First-principles data

We ran DFT (PBE) on ordered Si₀.₅Ge₀.₅ (C2/m) (+0.75% biaxial strain in the (100) plane) and found that its volume is 22.4 Å³ per atom.

We ran PET-OMat-S (machine-learned potential) on rhombohedral sodium niobate (R3c) (+1.6% biaxial strain in the (0001) plane) and found that its volume is 12.9 Å³ per atom. In experiments on unstrained NaNbO3 (R3c), the volume is 11.93 Å³/atom (84 K, diffraction).

When W₇Cr (C2/m) is calculated with GFN1-xTB (tight binding), the volume is 16.5 Å³ per atom.

When MnCoFe₆ (R-3m) is calculated with MEAM (force field), the volume is 11.7 Å³ per atom.

When Hf₄Sn₂SiGeO₁₆ (P-4m2) is calculated with r2SCAN meta-GGA, the volume is 12.1 Å³ per atom.

We ran DFT (PBEsol) on Ca₂HfRuO₆ (C2/m) and found that its volume is 12.0 Å³ per atom.

We ran vdW-DF2 on BaCoO₂ (P3₁21) and found that its volume is 17.8 Å³ per atom. In the lab, it shows a volume of 16.62 Å³/atom (diffraction).

When cubic BaFeO3 (Pm-3m) (spins alternating (111) planes) is calculated with DFT (PBEsol), the volume is 12.0 Å³ per atom. Measurements on BaFeO3 (R3m) find a volume of 13.08 Å³/atom (293 K, diffraction).

We ran SevenNet-0 (machine-learned potential) on Mg₂ScPO₂ (I4/mmm) (at 4 GPa) and found that its volume is 13.5 Å³ per atom.

We ran MACE-MPA-0 (machine-learned potential) on Ge₂In₂STe₄ (Cm) (at 2 GPa) and found that its volume is 27.2 Å³ per atom.

When 2H-silicon is calculated with r2SCAN meta-GGA, the volume is 20.1 Å³ per atom. Experimentally, Si (Fd-3m) has a volume of 20.02 Å³/atom (diffraction).

When HfGeO₄ (hafnium germanate) (P-4m2) is calculated with MACE-MPA-0 (machine-learned potential), the volume is 10.8 Å³ per atom. Experimentally, HfGeO4 (I41/a) has a volume of 10.34 Å³/atom (diffraction).